rev-vdW-DF2 gives orthorhombic In2SrS2Se2 in Cccm a calculated minimum direct band gap of 1.906 eV. HSE06 gives Ba2GeO4 in I4/mmm (+2% uniaxial strain along [001], other dimensions held) a calculated minimum direct band gap of 4.438 eV, a total energy per atom referenced to zero strain of 2.493 meV/atom and an axial stress under uniaxial loading (tensile positive) of 2.525 GPa. SCAN predicts that tetragonal Al2GaInSb4 in P-4m2 has a calculated minimum direct band gap of 0.531 eV. DD-RSH-CAM predicts that rhombohedral YRbS2 in R3m has a calculated minimum direct band gap of 4.774 eV. HSE06 predicts that monoclinic Zn2Ag2TeO6 in C2/m (at a pressure of 4 GPa) has a calculated minimum direct band gap of 2.215 eV. vdW-DF-cx gives ilmenite TiMgO3 (under uniaxial strain of -4.5% in the [0001] direction, other dimensions fixed) a calculated minimum direct band gap of 3.696 eV. Experimentally, unstrained TiMgO3 (R-3) has a band gap of 3.7 eV (298 K). HSE06 predicts that brookite TiO2 in Pbca (+4.5% shear strain between [100] and [001]) has a calculated minimum direct band gap of 3.925 eV, a total energy per atom referenced to zero strain of 7.486 meV/atom and a shear component of the stress tensor of 5.031 GPa. As measured, unstrained TiO2 (brookite, Pbca) has a band gap of 3.2 eV (direct). AM05 gives Cd2Zn4SeS5 in P1 (+3% uniaxial strain along [001]) a calculated minimum direct band gap of 1.400 eV. QSGW gives tetragonal YBaSe2F in P4/mmm a calculated minimum direct band gap of 3.663 eV. PBEsol predicts that rhombohedral SnGeSSe in R3m (biaxially strained by +4.5% in the (0001) plane) has a calculated minimum direct band gap of 0.433 eV. HSE06 gives orthorhombic ZnHgSSe in Pmm2 a calculated minimum direct band gap of 1.058 eV. HSE06 predicts that rhombohedral SrB2HfO6 in R-3c (lattice parameters set to BaB2HfO6 values) has a calculated minimum direct band gap of 6.720 eV. HSE06 predicts that rhombohedral K4SeTe in R-3m has a calculated minimum direct band gap of 2.780 eV. HSE06@PBE predicts that orthorhombic Ga4P2AsSb in Pmm2 has a calculated minimum direct band gap of 1.144 eV. HSE06 predicts that B2NP in P-4m2 (+3% biaxial strain in the (110) plane) has a calculated minimum direct band gap of 2.192 eV. AM05 predicts that AgRhS2 in P-3m1 (remark: doubtful: the gap is so narrow that the bands may be crossed or inverted) has a calculated minimum direct band gap of 0.285 eV. HSE06 predicts that monoclinic La3NOS2 in C2/m (shear strain of +2.25% between the [100] and [010] directions) has a calculated minimum direct band gap of 2.929 eV. r²SCANh gives wurtzite BP in P63mc (+3% uniaxial strain along [11-20], other dimensions held) a calculated minimum direct band gap of 3.158 eV. In the lab, BP (F-43m) shows a smallest direct gap of 4.25 eV (film, photo- and electroreflectance). DD-RSH-CAM gives trigonal AlGa2N3 in P3m1 (under uniaxial strain of +3% in the [0001] direction, other dimensions fixed) a calculated minimum direct band gap of 3.751 eV. Experiment gives AlGa2N3 (alloy, P63mc) a band gap of 4.09 eV (film, photoluminescence peak). HSE06 gives tetragonal PdNaCsH2 in I4mm (biaxially strained by -0.75% in the (001) plane) a calculated minimum direct band gap of 1.599 eV. HSE06 gives cubic CeO2 (under uniaxial strain of +1.5% in the [001] direction, other dimensions fixed) a calculated minimum direct band gap of 3.572 eV. Experimentally, unstrained CeO2 (cubic fluorite, Fm-3m) has a smallest direct gap of 3.27 eV (powder, UV-vis absorption). HSEsol gives cubic GaAuHf in F-43m a calculated minimum direct band gap of 1.280 eV. PBEsol gives rhombohedral AlCd3ScO6 in R3m (lattice parameters set to ScZn3AlO6 values) a calculated minimum direct band gap of 1.000 eV. HSE06 predicts that tetragonal AlB2N2P in I-4m2 (uniaxially strained by +1.5% along [110]) has a calculated minimum direct band gap of 2.288 eV. DD-PBE0 gives CdSiP2 in I-42d (+1.5% uniaxial strain along [100]) a calculated minimum direct band gap of 1.848 eV. Measurements on unstrained CdSiP2 (I-42d) find a smallest direct gap of 2.65 eV (298 K). HSE06 gives Ca2PtO4 in Cmmm a calculated minimum direct band gap of 3.477 eV. PBEsol gives tetragonal Sn3HfO8 in P-4m2 (uniaxially strained by -0.5% along [001]) a calculated minimum direct band gap of 2.406 eV. HSE06 gives trigonal AlScN2 in P3m1 (uniaxially strained by -0.75% along [11-20]) a calculated minimum direct band gap of 4.402 eV. PBE0 predicts that hexagonal ScSeH in P-6m2 has a calculated minimum direct band gap of 2.162 eV, an isotropic shear modulus μ (Hill approximation) of 78.36 GPa, a modulus of elasticity (Hill average) of 186.8 GPa, a c11 of 203.2 GPa, a c12 of 58.27 GPa and a c13 of 41.59 GPa. PBEsol+D3 gives RbNaTe in P4/nmm a calculated minimum direct band gap of 2.007 eV. HSE06 gives tetragonal Mg2Hg2Se3Te in P-4m2 a calculated minimum direct band gap of 0.990 eV. evGW@r²SCAN gives orthorhombic BiIn2SbS6 in Pmn21 ((100) biaxial strain, ε_∥ = +1.5%, ε_⊥ = 0) a calculated minimum direct band gap of 2.803 eV.